DFT results

RbSbS3 (space group Pca21) by r2SCAN+rVV10 → shear modulus μ 10 GPa, modulus of elasticity 26 GPa
Cu₃Ge (space group I4/mmm) by r2SCAN → net spin moment 0.00 μ_B/atom
WFeAs₄ (space group P2₁/c) by LDA → theoretical density 9.17 g/cc, formation energy with respect to competing phases 195 meV atom⁻¹, electronic density of states at the Fermi level N(E_F) 0.66 per eV per atom
CoPdO₂ delafossite by r2SCAN+U → theoretical density 7.99 g/cc, formation energy with respect to competing phases -16 meV atom⁻¹, electronic density of states at the Fermi level N(E_F) 0.12 per eV per atom
LiAg₃Mg₄Zn₄Al₄O₁₆ (space group C2/m) by HSE06 → theoretical E_gap 3.10 eV
Pb7PdTi16O40 (space group Amm2) by r2SCANh (remark: with spin-orbit coupling) → formation energy with respect to competing phases 61 meV atom⁻¹
AuBi (space group Cmcm) by r2SCAN → theoretical E_gap 0.00 eV
Mn₃₉Fe₁₅GeB (space group P1) by r2SCAN → cell volume per atom 12.9 Å^3/atom
In4Ga3O9(AsO4) (space group R-3) by HSE06 → theoretical direct gap E_g^dir 3.43 eV, bandgap calculated with spin–orbit coupling (SOC) 3.37 eV
NdMo6S8 (space group R-3) by r2SCAN → theoretical density 5.82 g/cc, formation energy with respect to competing phases -48 meV atom⁻¹, electronic density of states at the Fermi level N(E_F) 0.40 per eV per atom
La₈Ta₇PO₃₂ (space group P1) by r2SCANh → net spin moment 0.00 μ_B/atom
Ti4Si2Te (space group Cmce) by r2SCAN → shear modulus μ 80 GPa, modulus of elasticity 197 GPa
CuAl₅O₉ (space group P3̄) by HSE06 → theoretical direct gap E_g^dir 3.02 eV, theoretical density 4.40 g/cc, formation energy with respect to competing phases 63 meV atom⁻¹
Na₃TaSe₄ (1 1 0) (space group I4̄3m) by r2SCAN+rVV10 → E_surf 0.32 J m-2
Ba2In2O5 (space group Ima2) by HSE06 → theoretical E_gap 2.19 eV; vs experiment: optical gap = 2.94 eV (at an unstated temperature, by diffuse reflectance spectroscopy, on a polycrystal)
Re₂Al (space group I4/mmm) by r2SCAN → bulk modulus B 275 GPa